First-principles data

| formula | space group | system | theory | remark | result | measured |
|---|---|---|---|---|---|---|
| WH | No. 194 | ε$_{biax}$ = -4.5% in the (0001) plane | LDA | - | average DOS within approximately ±0.2 eV of the Fermi level 0.399 states/eV per atom; Fermi-surface average of v$_{F}$ 5.120 10⁵ m/s; energy difference ΔE with respect to the unstrained lattice 72.98 meV/atom; mean in-plane stress σ$_{∥}$ (positive = tensile) -32.72 GPa | - |
| Ga3AlP3N | R3m | - | r2SCAN | - | reciprocal of the direction-averaged inverse hole effective mass 0.269 m0 | - |
| delafossite CuInO$_{2}$ | - | -0.75% uniaxial strain parallel to [11$\bar{2}$0] | HSE06 | without LO-TO splitting | highest-frequency Γ mode without LO–TO splitting 677 cm-1 | unstrained CuInO2 (3-layer polytype, R-3m): highest zone-centre phonon = 678 cm⁻¹ (powder, Raman) |
| Ba$_{2}$Mg$_{2}$SeS$_{3}$ | No. 25 | +1% uniaxial strain parallel to [001] | r2SCAN | - | calculated energy band gap 2.55 eV | - |